DFT results

Calculations on orthorhombic Ca₂Ge (-1.5% biaxial strain in the (001) plane, other dimensions held) with HSE06@PBE yield a theoretical smallest direct gap of 0.784 eV.

Calculations on Si2GeO6 in C222 (+0.8% uniaxial strain along [100]) with HSE06@PBE yield a theoretical smallest direct gap of 6.633 eV.

With HSE06@PBE, we obtain for GaBNAs in P-6m2 a theoretical smallest direct gap of 1.087 eV.

With WC, we obtain for KNbO₃ in Pm3̄m a theoretical smallest direct gap of 2.172 eV.

Calculations on K₃ZnH₅ in I4/mcm (+1.5% biaxial strain in the (001) plane) with HSE06@PBE yield a theoretical smallest direct gap of 4.843 eV.

With DFT-HSE06, we obtain for SrPbZrTiO6 in Pmm2 a theoretical smallest direct gap of 4.305 eV.

With PBE0@PBE, we obtain for AlGaN₂ in P3m1 (-1% uniaxial strain along [1-100]) a theoretical smallest direct gap of 4.624 eV.

With HSE06@PBE, we obtain for HfSi2O6 in C222 a theoretical smallest direct gap of 6.967 eV.

With PW91, we obtain for Nb₂O₅ in Cmmm (+1.6% uniaxial strain along [100], other dimensions held) a theoretical smallest direct gap of 1.991 eV. As measured, unstrained Nb2O5 (orthorhombic T-phase, Pbam) has a band gap of 3.42 eV (powder, UV-vis spectroscopy).

Calculations on CaAs₂O₆ in P3̄1m with GW (G0W0 from PBE) yield a theoretical smallest direct gap of 5.840 eV.

With TPSS, we obtain for Tl2ClI in Amm2 (-2.4% biaxial strain in the (001) plane) a theoretical smallest direct gap of 1.849 eV.

Calculations on BaK₂S₂ in P3̄m1 (+1% uniaxial strain along [11-20]) with B3PW91 yield a theoretical smallest direct gap of 4.322 eV.

Calculations on SiZrO₄ in P2₁ with HSE06@PBE yield a theoretical smallest direct gap of 4.327 eV.

With HSE06@PBE, we obtain for Li₂PdH₄ in I4/mmm (+1.5% biaxial strain in the (001) plane) a theoretical smallest direct gap of 3.300 eV.

With HSE06@PBE, we obtain for Zn₂STe in P3m1 (-0.75% uniaxial strain along [1-100]) a theoretical smallest direct gap of 1.036 eV.

With HSE06@PBE, we obtain for InBAsP in Pmn2₁ a theoretical smallest direct gap of 0.822 eV.

Calculations on HgZn₂SeTe₂ in P3m1 (-3.6% biaxial strain in the (0001) plane) with PBEsol0 yield a theoretical smallest direct gap of 0.622 eV.

With DFT-HSE06, we obtain for B-alpha CsSnI₃ (-1% uniaxial strain along [001]) a theoretical smallest direct gap of 0.787 eV.

With DFT-r2SCAN, we obtain for BN in F-43m (+1.5% biaxial strain in the (111) plane) a theoretical smallest direct gap of 9.209 eV. Experimentally, BN (hexagonal layered, P63/mmc) has a smallest direct gap of 6.36 eV (film, 300 K, photocurrent excitation spectroscopy).

With HSE06@PBE, we obtain for Li₂TaNbO₆ in R3 (+2% biaxial strain in the (0001) plane) a theoretical smallest direct gap of 5.413 eV.

With DFT-PBE, we obtain for a two-dimensional structure of WMoO₆ (+2% uniaxial strain in its plane, at right angles to a shortest lattice vector, other dimensions held) a theoretical smallest direct gap of 2.593 eV.

Calculations on a two-dimensional structure of Zr₄SSe₇ with DFT-HSE06 yield a theoretical smallest direct gap of 1.272 eV.

Calculations on Ga₂TeSe in R3m (at 8 GPa) with HSEsol yield a theoretical smallest direct gap of 1.158 eV. Measurements on GaTe0.5Se0.5 (alloy, monoclinic, C2/m) find a band gap of 1.8 eV (nanostructure, photoluminescence).

Calculations on rock salt GaN in Fm3̄m with DFT-PBE yield a theoretical smallest direct gap of 2.390 eV. As measured, GaN (P63mc) has a band gap of 3.39 eV (300 K).

With DFT-HSE06, we obtain for PbSnO₃ in P4mm a theoretical smallest direct gap of 3.917 eV. Experiment gives PbSnO3 (Fd-3m) a band gap of 2.8 eV (powder, UV-vis diffuse reflectance).

With PBE0, we obtain for Ge₂BiSbS₅ in R3m (remark: doubtful: the step to a band edge, which was taken from another method's bands, may not hold here) a theoretical smallest direct gap of 0.672 eV.

With DFT-HSE06, we obtain for Ge₃Si in P3m1 (-1.5% uniaxial strain along [0001], other dimensions held) a theoretical smallest direct gap of 0.531 eV.

With HSE06@PBE, we obtain for Mg₃CdZn₂O₆ in P3m1 a theoretical smallest direct gap of 2.152 eV.

Calculations on MgCdF4 in Cmmm (+1.5% biaxial strain in the (010) plane) with DFT-HSE06 yield a theoretical smallest direct gap of 6.534 eV.

Calculations on SrZrO₃ in R3m with GW (G0W0 from PBE) yield a theoretical smallest direct gap of 5.439 eV.

With DFT-r2SCAN, we obtain for HfTiO₄ in Cmmm a theoretical smallest direct gap of 2.681 eV.

With DFT-HSE06, we obtain for NiAs₂ in C2/c a theoretical smallest direct gap of 1.538 eV. Measurements on NiAs2 (β, rammelsbergite, marcasite type, Pnnm) find a band gap of 0.05 eV (ceramic, thermal gap, approximate, from data at 400-500 K, resistivity vs temperature).